At the WC level, monoclinic intermetallic WMo5 (#12) (+3% biaxial strain in the (100) plane) shows a calculated VBM–CBM gap of 0.00 eV.
According to GFN1-xTB (tight binding), rhombohedral Ti4NbN5 (titanium niobium nitride) (#166) (-1.6% uniaxial strain along [0001]) has an E_strain of 1.883 meV atom⁻¹ and a uniaxial stress σ (positive in tension) of -4.455 GPa.
At the r²SCAN level, elpasolite Cs2NaBiF6 (#225) (on the lattice of Cs2NaYF6) shows an electron effective mass m* of 1.57 mₑ.
According to SevenNet-l3i5 (machine-learned potential), orthorhombic In3N2As (#44) (+2% biaxial strain in the (001) plane, other dimensions held) has an E_strain of 8.512 meV atom⁻¹ and an average in-plane stress (σ_xx + σ_yy)/2 (tensile > 0) of 3.324 GPa.
According to PBE, SrPbTi2O6 (Pmn21) has a density of 6.552 g/cm^3, a mean nearest-neighbour distance of 2.110 angstrom, a length of lattice vector a of 7.893 angstrom, a lattice parameter b of 5.585 angstrom, a cell parameter along the c axis of 5.594 angstrom and a mean Ti-site bond distance (CN = 6) of 1.979 angstrom.
At the GW (G0W0 from PBEsol) level, anatase-type zirconium oxide shows a calculated VBM–CBM gap of 5.74 eV. As measured, ZrO2 (phase not stated) has a band gap of 5.8 eV (indirect).
At the mBJ level, tetragonal ordered ZnS0.8Se0.2 (#119) (+1.2% biaxial strain in the (001) plane) shows a direction-averaged hole mass m_h (harmonic mean) of 0.550 mₑ.
At the PBE level, W2TeO9 (Cmmm) (-1.2% uniaxial strain along [100]) shows an atomic volume of 15.0 Å³/atom.
At the r²SCAN level, hexagonal intermetallic Th2PdAu3 (#187) shows a density of 14.32 g/cm^3, a mean nearest-neighbour distance of 2.892 angstrom, a length of lattice vector a of 4.722 angstrom, a cell parameter along the c axis of 6.976 angstrom and a mean Pd-site bond distance (CN = 3) of 2.726 angstrom.
At the PBE level, orthorhombic NbW2MoSe8 (niobium tungsten molybdenum selenide) (#25) (+1% uniaxial strain along [001]) (remark: doubtful: the average over energy may be far from the value at the Fermi level itself, and can even change the other way) shows a density of states within about 0.4 eV of the Fermi energy of 0.267 states/eV per atom.
According to PBE, GaInN2 (R-3m) has an atomic volume of 11.6 Å³/atom.
According to r²SCAN, PdNi2 (P-3m1) has a density of states within about 0.2 eV of the Fermi energy of 1.240 states/eV per atom, an average v_F of 3.015 10⁵ m/s, a spin polarisation near the Fermi level of -75.49 % and a highest spin moment of any atom of 0.850 μB.
According to PBE, trigonal ordered Sn0.625Si0.375 (#156) (remark: doubtful: it includes the strain energy of another functional's geometry) has a heat of formation of 0.20 eV per atom.
At the PET-MAD-S 1.6 (machine-learned potential) level, orthorhombic HfWTi2O8 (hafnium tungsten titanium oxide) (#25) shows an atomic volume of 17.5 Å³/atom.
According to revPBE, orthorhombic SnHfSiO6 (#17) (P2221 order with 100% unlike pairs) has an atomic volume of 20.7 Å³/atom.
At the PBE+D3(BJ) level, trigonal InGaSeTe (#164) shows a C44 of 10.30 GPa and a Poisson's ratio (Voigt–Reuss–Hill average) of 0.260.
According to PBEsol, trigonal ordered Ga0.5Al0.5N (#156) (-1% biaxial strain in the (0001) plane) has a static ε_r of 9.2.
At the PBEsol level, rhombohedral intermetallic AgCu5Al2 (#166) shows a density of states within about 0.2 eV of the Fermi energy of 0.268 states/eV per atom.
At the PW91 level, rutile-type manganous fluoride (+2.4% biaxial strain in the (001) plane) (remark: not the ground state) shows an atomic volume of 13.6 Å³/atom. In the lab, unstrained MnF2 (P42/mnm) shows a volume of 13.10 Å³/atom (diffraction).
At the rigid-ion Morse (force field) level, rhombohedral iron sesquioxide (#167) (+1% uniaxial strain along [1-100]) shows an E_strain of 0.822 meV atom⁻¹ and a uniaxial stress σ (positive in tension) of 2.793 GPa.
At the PET-MAD-S 1.6 (machine-learned potential) level, cubic magnesium monoxide (#216) shows an atomic volume of 11.9 Å³/atom. As measured, MgO (Fm-3m) has a volume of 9.35 Å³/atom (300 K, diffraction).
According to MACE-MPA-0 (machine-learned potential), monoclinic ZrTiV2O8 (zirconium titanium vanadium oxide) (#8) has an atomic volume of 13.0 Å³/atom.
According to PBE, trigonal HfSi3C2Ge2 (#156) has a density of states within about 0.2 eV of the Fermi energy of 0.274 states/eV per atom.
According to r²SCAN, orthorhombic V2RhCoGe2 (vanadium rhodium cobalt germanide) (#31) has a calculated VBM–CBM gap of 0.00 eV.
At the LDA level, monoclinic Si8CGe7 (#5) (+0.75% biaxial strain in the (001) plane) shows a direction-averaged hole mass m_h (harmonic mean) of 0.207 mₑ.
According to GFN1-xTB (tight binding), rocksalt gallium monophosphide (#225) has a total energy per atom referenced to the zinc-blende (B3) structure of 350.1 meV atom⁻¹.
According to PBEsol, orthorhombic ordered Sn0.125Ge0.875 (#25) has a density of states within about 0.2 eV of the Fermi energy of 0.034 states/eV per atom.
According to MACE-MPA-0 (machine-learned potential), tetragonal ordered Ta0.5Nb0.5Co3 (#123) (+1.5% shear strain between [110] and [001]) has an E_strain of 1.259 meV atom⁻¹ and a shear stress τ of 2.207 GPa.
According to mBJ, rhombohedral Mg2TiSiO6 (#146) (+0.8% biaxial strain in the (10-10) plane) has a direction-averaged hole mass m_h (harmonic mean) of 1.931 mₑ.
According to PET-MAD-S 1.6+D3(BJ) (machine-learned potential), ε-iron monosilicide (#198) (remark: without LO-TO splitting) has a highest-frequency Γ mode without LO–TO splitting of 478 1/cm. Experiment gives FeSi (P213) a highest zone-centre phonon of 436 cm⁻¹ (cubic B20, Raman scattering).
According to r²SCAN, cubic cesium thallium trichloride (#225) (+1% uniaxial strain along [111]) has a length of lattice vector a of 11.18 angstrom, a density of 4.219 g/cm^3, a mean nearest-neighbour distance of 2.911 angstrom, a shortest Cl nearest-neighbour distance of 2.608 angstrom, a longest Cl–neighbour distance in the first coordination sphere of 2.608 angstrom and a mean lateral strain ε_lat of -0.420 %.
According to PBE0@PBE, monoclinic SnGeSi2O8 (#6) has a calculated VBM–CBM gap of 5.04 eV.